Computed values

DFT (PBEsol) predicts that Ba2TlAlO5 (space group Imma, #74) has a calculated bandgap energy of 0.0 eV. hybrid DFT (HSE06) predicts that BaSr3AsSbBr2 (space group Pm, #6) has a calculated bandgap energy of 1.7 eV. SCAN gives CuBS2 (space group I-42d) a calculated bandgap energy of 2.0 eV. Experiment gives CuBS2 (I-42d) an optical gap of 3.61 eV (at an unstated temperature, by diffuse reflectance, on a powder). mBEEF predicts that ScZrCoZn (space group P4mm) (+3% shear strain between [001] and [100]) has a calculated bandgap energy of 0.0 eV. GW (G0W0 from HSE06) gives NaLi3B2F10 (space group C2/m, #12) ((001)-plane biaxial strain: +1%) a calculated bandgap energy of 12.5 eV. vdW-DF2 predicts that hexagonal magnesium boron nitride ((10-10)-plane biaxial strain: +0.8%) has a calculated bandgap energy of 1.6 eV. hybrid DFT (HSE06) predicts that Sr3GeO5 (space group P-43m, #215) has a calculated bandgap energy of 3.9 eV. HISS gives Sr2IrZn (space group Cm, #8) a calculated bandgap energy of 0.0 eV. N12-SX gives Cd5S4Se (space group Cm, #8) a calculated bandgap energy of 2.0 eV. hybrid DFT (HSE06) predicts that Mg2STe (space group R-3m, #166) has a calculated bandgap energy of 1.0 eV. vdW-DF-cx predicts that tantalum disilicide (space group Cmcm, #63) has a calculated bandgap energy of 0.0 eV. In the lab, TaSi2 (P6222) shows a band gap of 0 eV (a metal, no gap). DFT (PBEsol) gives RbKNaTaSe4 (space group I-4) a calculated bandgap energy of 2.1 eV.